Compound; Space group; System; Functional; Remark; Highest zone-center phonon frequency [cm⁻¹]; experiment
MoTiCN; P3m1; -; MACE-MPA-0 (machine-learned potential); without LO-TO splitting; 529; -
intermetallic Ag2CuAl; P4/mmm; at 16 gigapascals; DFT-PBEsol; without LO-TO splitting; 315; -
Al2SeS; P-6m2; -; r²SCAN+rVV10; without LO-TO splitting; 483; -
tungsten sulfide (WS2); -; two-dimensional crystal, biaxial strain ε∥ = +1.5%; rVV10; without LO-TO splitting; 407; -
rock-salt PbSe; -; -; r²SCAN+rVV10; without LO-TO splitting; 53; zone-centre TO phonon 44 cm⁻¹ (300 K)
titanium platinum palladium silicide (TiPtPd2Si4); Pm; -; PET-OMAD-S (machine-learned potential); without LO-TO splitting; 403; -
Ge5C; P-62m; -; DFT-PBE; without LO-TO splitting; 838; -
HfSiC2; R3m; -; DFT-PBE; without LO-TO splitting; 765; -
C; -; two-dimensional crystal; PBE+D3(BJ); without LO-TO splitting; 1578; -
NaCl-type HfC; -; -; PET-OMAD-S (machine-learned potential); without LO-TO splitting; 401; -
MoNb4CN4; R3m; -; PET-OMat-S (machine-learned potential); without LO-TO splitting; 656; -
ZnSc2GeO6; P-6m2; -; MACE-MPA-0 (machine-learned potential); without LO-TO splitting; 794; -
sodium zinc arsenide (NaZnAs); P4/nmm; with the lattice vectors of NaZnSb; DFT-PBEsol; without LO-TO splitting; 198; -
cuprite-type Ag2O; -; +1.6% (001) biaxial strain; DFT-PBEsol; without LO-TO splitting; 571; unstrained Ag2O (Pn-3m): highest zone-centre phonon 540 cm⁻¹ (powder, 300 K, far-infrared absorption)
Cd5S2Se2Te; I-4m2; -3% uniaxial strain parallel to [001]; PET-OMat-S (machine-learned potential); without LO-TO splitting; 247; -
Mg2ZnO3; P-3m1; -; DFT-PBEsol; without LO-TO splitting; 615; -